First-principles data

## Rb2NdP5O15 [Cc]
DD-r2SCANH results
remark: 4f levels left out
calculated VBM–CBM gap: 9.66 eV

## ordered Cd0.5Zn0.5Te [I-42d]
r2SCAN results
calculated VBM–CBM gap: 1.42 eV

## Mg2HgSe3 [Imm2]
G0W0 with spin-orbit coupling results
calculated VBM–CBM gap: 2.54 eV

## InTa2Se4 [Imm2]
r2SCAN results
calculated VBM–CBM gap: 0.00 eV

## zircon-type SmCrO4
r2SCAN results
remark: 4f levels left out
calculated VBM–CBM gap: 0.00 eV

## AgHg2BS4 [Pmn21]
an optimally tuned hybrid with spin-orbit coupling results
calculated VBM–CBM gap: 1.75 eV

## LaNiI [P-3m1]
HSE06 results
calculated VBM–CBM gap: 0.32 eV

## ZnIn2Se4 [I-4]
HSE06 results
calculated VBM–CBM gap: 1.96 eV
experimental value: band gap 1.82 eV

## ZrSnO3 [R-3]
HSE06 results
calculated VBM–CBM gap: 2.94 eV

## PbFCl-type SrBrF
G0W0 with spin-orbit coupling results
calculated VBM–CBM gap: 7.84 eV

## Ti6GaSb [Amm2]
r2SCAN results
calculated VBM–CBM gap: 0.00 eV

## MgGa2SnN4 [Pmn21]
DD-r2SCANH with spin-orbit coupling results
calculated VBM–CBM gap: 3.01 eV

## InGaSnO5 [P2/m]
HSE06 results
calculated VBM–CBM gap: 3.26 eV

## NaBC [P63/mmc]
HSE06 results
calculated VBM–CBM gap: 1.81 eV

## Mg3V2O8 [Cmce]
r2SCAN0 results
calculated VBM–CBM gap: 6.23 eV
experimental value: optical gap 3.85 eV (fundamental absorption boundary, optical absorption)

## CdCrO4 [Cmcm]
HSE06 results
calculated VBM–CBM gap: 3.50 eV